InPt₄ (No. 74), (001) surface, 13.9 Å film by SOGGA (remark: doubtful: it includes the strain energy of another functional's geometry) => E_surf 2.01 J/m2
Pt₄S₃Se₅, Bi_Pt center (site 4 of 4) in a sheet, 8.33% Bi by vdW-DF2 => net spin magnetisation per cell 1 μ_B, largest on-site spin moment 0.110 μ_B
Sr2ZnPAs (Cmc21), (100) surface, 8.4 Å film by hybrid DFT (HSE06) (remark: doubtful: it includes the strain energy of another functional's geometry) => E_surf 0.90 J/m2
ZrY₅Sb₆ (No. 12), neutral V_Sb center (site 2 of 2), 36-atom cell by hybrid DFT (HSE06) => density of states within about 0.4 eV of the Fermi energy 0.274 states/eV per atom
TiBaF₆ (No. 166), (112̄0) surface, 11.1 Å film by HISS+SOC => CBM depth below vacuum 3.92 eV
Ga₂SeTe₂ (No. 8), Cd_Ga center (next to 1 Se and 3 Te), 1 in 12 by hybrid DFT (HSE06) => computed maximum gap around the Fermi energy 0.562 eV, computed HOMO-LUMO gap 0.000 eV; vs observed: undoped Ga2SeTe2 (defect zincblende, vacancies without long-range order, F-43m): band gap 1.27 eV (optical transmission and reflectance)
chalcopyrite AlAgS₂, Ta_Ag center, 1 in 10 by DFT (r2SCAN) => net spin magnetisation per cell 4 μ_B, largest on-site spin moment 1.798 μ_B
B8 AlAs, Cr_Al center, 1 in 18 by DFT-PBEsol => density of states within about 0.4 eV of the Fermi energy 0.224 states/eV per atom, spin polarisation near the Fermi level 10.51 %, net spin magnetisation per cell 2.764 μ_B, largest on-site spin moment 2.766 μ_B
In₂Rh₃Ti (No. 123) by hybrid DFT (HSE06) => volume 15.8 Å³/atom
Sn₃CuAu₂ (No. 63) by r2SCAN+SOC (remark: doubtful: it includes the strain energy of another functional's geometry) => formation energy per atom -0.07 eV/atom
ZrHfGe₂As₂ (No. 99), P_As center (5-fold site), 1 in 8 by r2SCAN+rVV10+SOC => substitutional energy -0.08 eV
BaCF (No. 12), (010) surface, 10.8 Å film by HISS => computed min. direct gap 4.618 eV
ZnSr₂Ba (No. 99), (110) surface, 5.7 Å film by vdW-DF-cx => density of states within about 0.2 eV of the Fermi energy 0.734 states/eV per atom
Zr3Co8Zn (Cm), neutral Co-on-Zr antisite (next to 12 Co and 4 Zr), 36-atom cell by r2SCAN+rVV10 => density of states within about 0.4 eV of the Fermi energy 0.865 states/eV per atom, spin polarisation near the Fermi level -42.84 %, net spin magnetisation per cell 32.5 μ_B, largest on-site spin moment 1.795 μ_B
MgHgS2 (Cm), (010) surface, 6.2 Å film by MACE-MPA-0 (machine-learned potential) => E_surf 0.37 J/m2
Ag₃PS₄ (No. 31), Mo_P center, 1 in 4 by mTASK => net spin magnetisation per cell 1 μ_B, largest on-site spin moment 0.932 μ_B
Al₅InSb₆ (No. 156), neutral V_Al center (site 1 of 5), 48-atom cell by AM05 (remark: doubtful) => net spin magnetisation per cell 0.915 μ_B
BiAuBaSe₃ (No. 11) by vdW-DF-cx (remark: doubtful: it includes the strain energy of another functional's geometry) => formation energy per atom -0.90 eV/atom
NiIrO₄, (010)-cut slab, about 12 Å thick ({110} on the underlying tetragonal axes), with N for the outermost O by DFT (r2SCAN) => density of states within about 0.2 eV of the Fermi energy 0.452 states/eV per atom, spin polarisation near the Fermi level 18.65 %, largest on-site spin moment 1.433 μ_B
LuYLa₄O₉ (No. 8), neutral V_La center (site 3 of 4), 30-atom cell, from the pure elements by hybrid DFT (HSE06) => E_form 13.20 eV
ScPO3 (R3m) by DFT-PBEsol => compression modulus 92 GPa
Au2Ag4In3Sn (Amm2) by vdW-DF3-opt2 (remark: doubtful: it includes the strain energy of another functional's geometry) => AuAg₂In₂–AuAg₂Sn₂ mixing energy (I4mm endmembers as reference) 10.13 meV/atom
AgPt₅ (No. 123), (110) surface, 7.8 Å film by DFT (r2SCAN) => E_vac − EF 5.43 eV
Fe3Ni4Ga (I4/mmm) by SevenNet-l3i5 (machine-learned potential) => lowest zone-centre optic mode frequency (negative when imaginary) 118.3 cm⁻¹
WZn₂MgO₆ (No. 146), In_Zn center (3-fold site), 1 in 8 by DFT-PBEsol (remark: doubtful: the moment doesn't fit the electron count, so bands are partly filled on this k-mesh) => net spin magnetisation per cell 0.796 μ_B, largest on-site spin moment 0.114 μ_B
AuPd₂Ca₃ (No. 123), (110) surface, 7.4 Å film by DFT (r2SCAN) => E_surf 0.76 J/m2
GaTi₂N (No. 160), (112̄0) surface, 8.9 Å film by hybrid DFT (HSE06) => E_vac − EF 3.17 eV
GaCuAu₂Sc₄ (No. 166) by PET-OMat-S (machine-learned potential) => formation energy per atom -0.63 eV/atom
Mg3Ag4Al (I4/mmm), Au substituting for Mg (14-fold site), 3.7% Au by hybrid DFT (HSE06) => density of states within about 0.4 eV of the Fermi energy 0.195 states/eV per atom
CuPd₃Ba₃, (001)-cut slab, about 15 Å thick (on the ordered crystal's own axes), with Au for the outermost Pd by MS0 => E_vac − EF 2.29 eV
Nb2B3 (Cmcm), (001) surface, 9.3 Å film by DFT-PBEsol => computed VBM–CBM gap 0.00 eV
Na2MnBr2Cl2 (Pmm2) by DFT (r2SCAN) (remark: doubtful) => electron effective mass 2.11 m_e